C2H3ClCuN (Pnma): theory against experiment

Volume: calculated: r2SCAN+rVV10 12.05 Å³/atom | lab: 13.11 Å³/atom (diffraction)